{"compound": "Rh5Zn4Si", "space_group": "P4/mmm, no. 123", "method": "HISS", "theoretical energy band gap [eV]": 0.00}
{"compound": "BaCuSe2", "system": "thin film exposing the (001) face, ~9 Å thick, indexed on the ordered crystal's axes, outermost Se replaced by Te", "method": "r2SCAN", "average DOS within approximately ±0.2 eV of the Fermi level [states/eV per atom]": 0.346}
{"compound": "CsSrSb", "space_group": "P4/nmm, no. 129", "method": "PET-OMAD-S (machine-learned potential)", "C44 [GPa]": 3.75, "Poisson's ratio (Voigt–Reuss–Hill average)": 0.316, "speed of sound (longitudinal, polycrystalline) [km/s]": 2.454, "transverse wave speed c_T in a polycrystalline solid [km/s]": 1.272, "Debye temperature Θ_D from the average sound velocity [K]": 118.2}
{"compound": "FeRh2Pt", "space_group": "P4/mmm, no. 123", "system": "neutral Fe vacancy, 32 atoms per supercell", "method": "HSE06", "average DOS within approximately ±0.4 eV of the Fermi level [states/eV per atom]": 0.515, "spin polarization near E_F [%]": -4.62, "net magnetic moment of the simulation cell (spin only) [μ_B]": 31.75, "highest spin moment of any atom [μ_B]": 3.754}
{"compound": "Sc8SiAs3Te4", "space_group": "R-3m, no. 166", "system": "neutral antisite As on the Sc sublattice (next to 3 As and 3 Te), 32 atoms per supercell", "method": "HSEsol", "average DOS within approximately ±0.4 eV of the Fermi level [states/eV per atom]": 0.299}
{"compound": "α-NiMoO4", "space_group": "C2/m", "system": "Mg substituting for Mo (site 1 of 2), 1 in 4", "method": "N12", "net magnetic moment of the simulation cell (spin only) [μ_B]": 6.001, "highest spin moment of any atom [μ_B]": 1.450}
{"compound": "Rb2PdAgF6", "space_group": "I4/mmm, no. 139", "system": "substitutional Ba impurity at the Rb site, 1 of 6 replaced", "method": "mBEEF", "average DOS within approximately ±0.4 eV of the Fermi level [states/eV per atom]": 0.317}
{"compound": "Sr3BiO6", "space_group": "R-3", "system": "Sn substituting for Bi (site 2 of 2), 1 in 4", "method": "PET-OMat-S (machine-learned potential)", "substitutional energy [eV]": -0.50}
{"compound": "ScCoSn4", "space_group": "Fmmm, no. 69", "system": "substitutional Fe impurity at the Co site, 1 of 4 replaced", "method": "r2SCAN", "remark": "doubtful: the cells may be in different spin or electronic states, so their differences needn't come from the stated change", "unit-cell edge length c [angstrom]": 12.57, "average distance from the dopant site to its 8 nearest neighbors [angstrom]": 2.771, "change in average atomic volume [%]": 1.010}
{"compound": "chalcopyrite copper indium ditelluride", "system": "substitutional Zr impurity at the In site, 1 of 10 replaced", "method": "LDA", "remark": "doubtful: the moment doesn't fit the electron count, so bands are partly filled on this k-mesh", "theoretical widest gap in the density of states around E_F [eV]": 0.206, "theoretical E_gap (HOMO-LUMO) [eV]": 0.000, "measured": "undoped CuInTe2 (I-42d): band gap = 1.06 eV"}
{"compound": "Cs2IrCl4IBr", "space_group": "I4mm, no. 107", "method": "LDA", "remark": "doubtful: it includes the strain energy of another functional's geometry", "formation energy referenced to the I4/mmm phases of Cs2IrCl4Br2 and Cs2IrCl4I2 [meV atom⁻¹]": 4.823}
{"compound": "Lu5Sn3O", "space_group": "Fmmm, no. 69", "system": "neutral Lu vacancy (site 1 of 3), vs. pure elements, 36 atoms/cell", "method": "SOGGA", "remark": "doubtful: it includes the strain energy of another functional's geometry", "formation energy [eV]": 2.24}
{"compound": "Nb2Rh3Ni3", "space_group": "Pmmm, no. 47", "system": "neutral antisite Rh on the Ni sublattice (next to 4 Nb, 4 Ni and 4 Rh), vs. pure elements, 32 atoms/cell", "method": "SevenNet-0 (machine-learned potential)", "formation energy [eV]": -0.36}
{"compound": "Sr2Bi2O2Te3(010)", "space_group": "C2/m, no. 12", "system": "8.5 Å thick film", "method": "MACE-MPA-0 (machine-learned potential)", "γ_surf [J/m^2]": 0.44}
{"compound": "Y8BTe4S3", "space_group": "R-3m, no. 166", "system": "substitutional C impurity at the S site, 1 of 6 replaced", "method": "r2SCAN", "unit-cell parameter a [angstrom]": 8.067, "unit-cell edge length c [angstrom]": 20.94, "average distance from the dopant site to its 6 nearest neighbors [angstrom]": 2.579, "change in average atomic volume [%]": -1.287}
{"compound": "alpha-diarsenic tritelluride", "space_group": "C2/m, no. 12", "method": "rev-vdW-DF2", "theoretical widest gap in the density of states around E_F [eV]": 0.404, "theoretical E_gap (HOMO-LUMO) [eV]": 0.404, "measured": "band gap = 1.0 eV (298 K)"}